{"compound": "ordered In0.2Al0.8Sb", "space_group": "I-4, tetragonal", "system": "in the unit cell of GaAl4Sb5", "method": "HSE06", "calculated band-gap energy [eV]": 1.71}
{"compound": "ordered In0.25Al0.75Se", "space_group": "P63mc, hexagonal", "system": "in the unit cell of InAl3Te4", "method": "DD-RSH-CAM", "calculated band-gap energy [eV]": 1.53}
{"compound": "GeN2OSi", "space_group": "Cm, monoclinic", "method": "HLE17", "calculated band-gap energy [eV]": 4.29}
{"compound": "Cd3Ga2", "space_group": "P-3m1, trigonal", "system": "in the unit cell of Ag3Ga2", "method": "HSE06", "calculated band-gap energy [eV]": 0.00}
{"compound": "GeNi2Pt2Si", "space_group": "P4mm, tetragonal", "method": "rev-vdW-DF2", "calculated band-gap energy [eV]": 0.00}
{"compound": "Ge2La2Se", "space_group": "R-3m, rhombohedral", "system": "sheared by +1.5% between the [0001] and [11-20] axes", "method": "HSE12", "calculated band-gap energy [eV]": 0.00}
{"compound": "FLaSe", "space_group": "R-3m, rhombohedral", "method": "PBEsol", "calculated band-gap energy [eV]": 2.16, "lab value": "FLaSe (P4/nmm): band gap 2.3 eV (powder, diffuse reflectance)"}
{"compound": "Ca2O3Sr", "space_group": "P-3m1, trigonal", "system": "pressure: 6 GPa", "method": "DSH", "calculated band-gap energy [eV]": 6.64}
{"compound": "ordered Mg0.25Zn0.75O", "space_group": "Amm2, orthorhombic", "method": "HSE06", "calculated band-gap energy [eV]": 3.06, "lab value": "Mg0.25Zn0.75O (alloy, P63mc): band gap 3.83 eV (film, optical absorption)"}
{"compound": "ordered InTe0.5S0.5", "space_group": "Pmn21, orthorhombic", "system": "[001] axis strained by +2%, remaining dimensions unchanged", "method": "r2SCAN+D4", "calculated band-gap energy [eV]": 1.38}
{"compound": "BiIn2Pt4SbTi4", "space_group": "I-4, tetragonal", "method": "HSE06", "calculated band-gap energy [eV]": 1.22}
{"compound": "ordered AlP0.25As0.75", "space_group": "Pmm2, orthorhombic", "system": "-3% axial strain in the [001] direction", "method": "HSE06", "calculated band-gap energy [eV]": 1.86}